Computed values

GeSnC2 in R3m, +2.4% uniaxial strain along [0001] by r2SCAN meta-GGA => density of states N(E) averaged over approximately E_F ± 0.2 eV 0.075 states/eV per atom
molybdenum phosphide in P-6m2, (0001)-plane biaxial strain: -1% by LAK => density of states N(E) averaged over approximately E_F ± 0.2 eV 0.343 states/eV per atom, average electron speed at the Fermi level 6.712 10⁵ m/s
SnSi₂ in Fm-3m by r2SCAN meta-GGA => density of states N(E) averaged over approximately E_F ± 0.2 eV 0.543 states/eV per atom, average electron speed at the Fermi level 11.67 10⁵ m/s, total energy with respect to the P-3m1 structure 685.0 meV per atom
PrHg₂ in P6/mmm by DFT (PBE) (remark: not the ground state; doubtful) => density of states N(E) averaged over approximately E_F ± 0.2 eV 2.950 states/eV per atom, average electron speed at the Fermi level 0.967 10⁵ m/s, spin polarization near E_F 84.30 %
Ga3Pb2S2 in R-3m by DFT (PBEsol) => density of states N(E) averaged over approximately E_F ± 0.2 eV 0.558 states/eV per atom
AlIn3N2As2 in Pm, -0.75% uniaxial strain along [100] by SCAN => density of states N(E) averaged over approximately E_F ± 0.2 eV 0.104 states/eV per atom
TiP-type hafnium phosphide by rSCAN => density of states N(E) averaged over approximately E_F ± 0.2 eV 0.242 states/eV per atom
HfVN₂ in P-6m2 by optB88-vdW => density of states N(E) averaged over approximately E_F ± 0.2 eV 0.473 states/eV per atom, average electron speed at the Fermi level 3.104 10⁵ m/s, Voigt–Reuss–Hill shear modulus 145.6 GPa, Hill-averaged Young's modulus 371.0 GPa, elastic stiffness c11 482.1 GPa, elastic stiffness c12 167.9 GPa
LiMnAs in P4/nmm, +2% uniaxial strain along [110] by DFT (PBE) => density of states N(E) averaged over approximately E_F ± 0.2 eV 0.471 states/eV per atom, spin polarization near E_F 0.15 %, highest spin moment of any atom 1.956 μB; vs experiment: unstrained LiMnAs (tetragonal, antiferromagnetic, P4/nmm): ordered moment 3.72 μB (for Mn, 1.6 K, neutron powder diffraction)
Pd3Ni3GeSi2 in P-6 by DFT (PBE) => density of states N(E) averaged over approximately E_F ± 0.2 eV 0.271 states/eV per atom
ReSSe, two-dimensional crystal by DFT (PBE) => density of states N(E) averaged over approximately E_F ± 0.2 eV 0.540 states/eV per atom, mean in-plane stiffness (2D Young's modulus) 67.59 N/m
ordered Ba₀.₅Sr₀.₅NbO₃ in P4/mmm, sheared by +2.25% between the [110] and [001] axes by r2SCAN meta-GGA => density of states N(E) averaged over approximately E_F ± 0.2 eV 0.256 states/eV per atom, energy difference ΔE with respect to the unstrained lattice 1.675 meV per atom, shear stress component 1.731 GPa
Cr4AlSnC2 in P-6m2, +1.2% biaxial strain in the (0001) plane by DFT (PBE) => density of states N(E) averaged over approximately E_F ± 0.2 eV 0.767 states/eV per atom, spin polarization near E_F 16.77 %, highest spin moment of any atom 1.138 μB
Y₅N₃P₂ in R-3m by DFT-LDA => density of states N(E) averaged over approximately E_F ± 0.2 eV 0.169 states/eV per atom
Ag₃Cu₃Pb₂ in Pmm2 by DFT (PBEsol) => density of states N(E) averaged over approximately E_F ± 0.2 eV 0.276 states/eV per atom
PtNiCu2 in C2/m by RPBE => density of states N(E) averaged over approximately E_F ± 0.2 eV 0.605 states/eV per atom, average electron speed at the Fermi level 4.589 10⁵ m/s
NbMoTiVSi4 in Pmm2, -2.4% biaxial strain in the (010) plane by DFT (PBEsol) => density of states N(E) averaged over approximately E_F ± 0.2 eV 0.549 states/eV per atom, energy difference ΔE with respect to the unstrained lattice 13.11 meV per atom, average in-plane normal stress (+ tensile, − compressive) -6.295 GPa
BC8 germanium by r2SCAN meta-GGA => density of states N(E) averaged over approximately E_F ± 0.2 eV 0.134 states/eV per atom
BaZrTe₆ in Amm2, (001)-plane biaxial strain: -3% by PBE+D3(BJ) => density of states N(E) averaged over approximately E_F ± 0.2 eV 0.313 states/eV per atom, energy difference ΔE with respect to the unstrained lattice 27.27 meV per atom, average in-plane normal stress (+ tensile, − compressive) -5.165 GPa
Nb₂V₂CN₃ in Cm, ε = -3% along [001], all other strain components zero by DFT (PBE) => density of states N(E) averaged over approximately E_F ± 0.2 eV 0.466 states/eV per atom, energy difference ΔE with respect to the unstrained lattice 14.52 meV per atom, uniaxial stress (+ tensile, − compressive) -15.99 GPa
IrCuAl in Fmmm by DFT (PBE) => density of states N(E) averaged over approximately E_F ± 0.2 eV 0.491 states/eV per atom
MgLa₂Ni₂ in P4/mbm by r2SCAN meta-GGA => density of states N(E) averaged over approximately E_F ± 0.2 eV 0.733 states/eV per atom
SnPb₂CGe₂ in P3m1 by r2SCAN meta-GGA => density of states N(E) averaged over approximately E_F ± 0.2 eV 0.392 states/eV per atom
D022 VNi₃ in I4/mmm by DFT-LDA => density of states N(E) averaged over approximately E_F ± 0.2 eV 0.644 states/eV per atom, average electron speed at the Fermi level 2.809 10⁵ m/s
HfWMo2N4 in P2/m, at 2 GPa by SCAN => density of states N(E) averaged over approximately E_F ± 0.2 eV 0.430 states/eV per atom
LuNiFeO₄ in R3m, (0001)-plane biaxial strain: +3.6% by DFT (PBE) (remark: doubtful) => density of states N(E) averaged over approximately E_F ± 0.2 eV 0.733 states/eV per atom, spin polarization near E_F -66.09 %, energy difference ΔE with respect to the unstrained lattice 16.55 meV per atom
TiSnTaS₆ in P3m1 by r2SCAN+D3(BJ) => density of states N(E) averaged over approximately E_F ± 0.2 eV 0.274 states/eV per atom
CoCrS₂Br₂, two-dimensional crystal, both in-plane lattice constants changed by -1.6% by DFT (PBEsol) => density of states N(E) averaged over approximately E_F ± 0.2 eV 0.211 states/eV per atom, spin polarization near E_F 29.66 %, highest spin moment of any atom 2.723 μB, energy difference ΔE with respect to the unstrained lattice 5.056 meV per atom, mean normal membrane stress (tension positive) -1.982 N/m
TaWMoP₃ in P3m1 by DFT (PBE) => density of states N(E) averaged over approximately E_F ± 0.2 eV 0.456 states/eV per atom
PtPdNi₂ in I4/mmm, lattice fixed to that of CoPdNi₂ by DFT (PBE) => density of states N(E) averaged over approximately E_F ± 0.2 eV 1.420 states/eV per atom, average electron speed at the Fermi level 2.848 10⁵ m/s, spin polarization near E_F -57.62 %, highest spin moment of any atom 0.688 μB, polarization-averaged intraband plasma energy 6.500 eV, in-plane Drude plasma frequency 6.819 eV
NbWSSe₃ in P3m1, (0001)-plane biaxial strain: +1% by DFT (PBE) => density of states N(E) averaged over approximately E_F ± 0.2 eV 0.489 states/eV per atom
ordered Ta₀.₅Nb₀.₅C in P-6m2, lattice fixed to that of TaNbN₂ by WC (remark: doubtful) => density of states N(E) averaged over approximately E_F ± 0.2 eV 0.245 states/eV per atom